Simulation summary

compound & symmetry & method & result & lab value \\
\hline
Li1 P1 Se2 & Cc & PBE & shear sound speed (polycrystalline) 1.914 km s⁻¹; Debye temperature derived from elastic moduli 224.9 K & - \\
wurtzite CdS & P63mc & r2SCAN & arithmetic mean of the Voigt and Reuss shear moduli 16.89 GPa; E$_{VRH}$ 46.34 GPa; Poisson's ratio (Voigt–Reuss–Hill average) 0.372; polycrystalline P-wave velocity 4.191 km s⁻¹; shear sound speed (polycrystalline) 1.891 km s⁻¹; Debye temperature derived from elastic moduli 216.0 K & shear modulus = 15 GPa (hexagonal, 293 K, polycrystal average from single-crystal data), Young's modulus = 42 GPa (hexagonal, polycrystal, 293 K), Poisson's ratio = 0.364 (isotropic average of measured elastic constants), longitudinal speed of sound = 4.24 km/s (wurtzite), transverse speed of sound = 1800 m/s (hexagonal, point group 6mm, single crystal, shear mode), Debye temperature = 216 K (calorimetric, low-temperature limit, T = 0; Mn impurity present) \\